First-principles data

| compound | space group | theory | volume [Å³/atom] | observed |
|---|---|---|---|---|
| SnSb2Te4 | #166 | rev-vdW-DF2 | 32.6 | volume = 31.94 Å³/atom (diffraction) |
| In2SbAs | P-4m2 | DFT (PBEsol) | 31.3 | - |
| In2SeS | #156 | PET-OMat-S+D3(BJ) (machine-learned potential) | 27.7 | - |
| θ-aluminum oxide | #12 | rigid-ion Morse (force field) | 8.9 | volume = 9.37 Å³/atom (diffraction) |
| Sn3GeAsS2Cl | #6 | rev-vdW-DF2 | 25.1 | - |
| Sc2Al5InO12 | #146 | DFT (PBEsol) | 9.6 | - |
| BST50 (BaSrTi2O6) | #225 | PET-OMAD-S (machine-learned potential) | 12.2 | - |
| zinc-blende BeS | F-43m | PET-OMat-S (machine-learned potential) | 14.5 | - |
| ScTaGe4 | #22 | DFT (PBE) | 17.2 | - |
| Bi2Se | #164 | PET-MAD-S 1.6 (machine-learned potential) | 31.8 | - |
| WMo2AlN4 | Cm | DFT (PBE) | 12.5 | - |
| B2 MgRh | - | MACE-MPA-0 (machine-learned potential) | 15.4 | volume = 14.88 Å³/atom (diffraction) |
| Ga3PAs2 | Imm2 | RPBE+D3 | 22.7 | - |
| HfTa2Si6 | #21 | r2SCAN meta-GGA | 14.9 | - |
| SnGeF4 | #20 | DFT (PBEsol) | 16.6 | - |
| TaW3 | #65 | PET-OMat-S (machine-learned potential) | 16.6 | - |
| TiCd | P4/nmm | PET-OMat-S (machine-learned potential) | 19.3 | volume = 18.88 Å³/atom (diffraction) |
| Nb2S5 | #59 | r2SCAN+rVV10 | 27.7 | - |
| Hf2TiSiO8 | I-4m2 | PET-OMat-S (machine-learned potential) | 11.7 | - |
| Zn4SSeTe2 | Cm | Stillinger-Weber (force field) | 24.9 | - |
| Ti2HfVGe4Si4 | #21 | DFT (PBE) | 15.3 | - |
| Hg2STe | #160 | DFT (PBEsol) | 29.9 | - |
| Ti2Co3GeSi3 | #38 | DFT (PBE) | 13.2 | - |
| FePTe3 | #12 | rVV10 | 25.6 | - |